First-principles data

| formula | symmetry | system | functional | volume [Å³ per atom] | experimental value |
|---|---|---|---|---|---|
| FeNi2 | I4/mmm | under biaxial strain of +0.8% in the (001) plane | EAM (force field) | 10.5 | - |
| Ta3AlC2 MAX phase | - | - | SevenNet-0 (machine-learned potential) | 13.4 | volume 13.32 Å³/atom (293 K, diffraction) |
| Zn4HfSiO8 | I-4 | - | MACE-MPA-0 (machine-learned potential) | 12.9 | - |
| ilmenite-type LiNbO3 | R-3 | - | DFT-PBE | 11.4 | volume 11.26 Å³/atom (diffraction) |
| Zr2Sn2S5Se3 | Pm | - | r²SCAN+D3(BJ) | 24.3 | - |
| CdGePAs | R3m | - | DFT-PBE | 25.5 | - |
| rhombohedral graphite (C) | R-3m | - | GFN1-xTB (tight binding) | 8.6 | volume 8.74 Å³/atom (diffraction) |
| Hg2CuP | Cmcm | - | DFT-PBEsol | 18.9 | - |
| In2NSb | P3m1 | - | DFT (LDA) | 23.4 | - |
| SbAl | I41/amd | - | DFT-PBEsol | 22.4 | SbAl (F-43m): volume 28.86 Å³/atom (diffraction) |
| WMoN2 | Cc | - | PET-OMat-S (machine-learned potential) | 10.2 | - |
| BaSrHfTiO6 | F-43m | - | DFT-PBEsol | 13.1 | - |
| γ-Ge3N4 | Fd-3m | - | DFT-PBE | 10.3 | - |
| Rb8GaNbO8 | C2/m | - | DFT (LDA) | 20.0 | - |
| CdZn5Sb4 | P-42m | - | SevenNet-0 (machine-learned potential) | 26.9 | - |
| Ga5Al3N3As5 | P3m1 | - | DFT (LDA) | 17.6 | - |
| PbZnTe2 | R-3m | under 2 GPa pressure | PET-OMat-S (machine-learned potential) | 28.2 | - |
| Ti2TaPd3Ge3 | Amm2 | - | DFT (r2SCAN) | 15.6 | - |
| SnSi4C5 | I-4m2 | -1.5% biaxial strain in the (001) plane | DFT-PBE | 11.3 | - |
| Mg2ZnN2 | I4/mmm | - | r²SCAN+D3(BJ) | 11.6 | - |
| LiAg2Ge | Fm-3m | - | PET-OMat-S (machine-learned potential) | 16.7 | volume 15.82 Å³/atom (diffraction) |
| Ge2N2O | Cmc21 | under biaxial strain of -1.6% in the (001) plane | DFT-PBE | 14.0 | unstrained Ge2N2O (Cmc21): volume 13.68 Å³/atom (diffraction) |
| Li2Ca | Fd-3m | - | DFT (LDA) | 25.6 | volume 28.94 Å³/atom (diffraction) |
| Sn5SSe2Te2 | Imm2 | - | DFT-PBEsol | 27.7 | - |
| SnSi2 | Fm-3m | - | GFN1-xTB (tight binding) | 21.8 | - |
| PbCdSSe | R3m | - | DFT-PBE | 25.1 | - |
| Rb2As3 | Fmmm | - | PET-OMat-S (machine-learned potential) | 37.4 | - |
| Al8Te2Se3S3 | Cm | - | PET-OMAD-S+D3(BJ) (machine-learned potential) | 23.6 | - |
| In3Ga2ScN6 | P3m1 | - | DFT-PBE | 14.4 | - |
| In7Te10 | R32 | under biaxial strain of -1.2% in the (11-20) plane | DFT-PBEsol | 34.9 | unstrained In7Te10 (R32): volume 35.52 Å³/atom (diffraction) |
| Pb2TiTaO6 | P4/mmm | - | DFT (LDA) | 12.4 | - |
| Hf2ZrTiO8 | C222 | +1.6% uniaxial strain along [001] | DFT (r2SCAN) | 13.4 | - |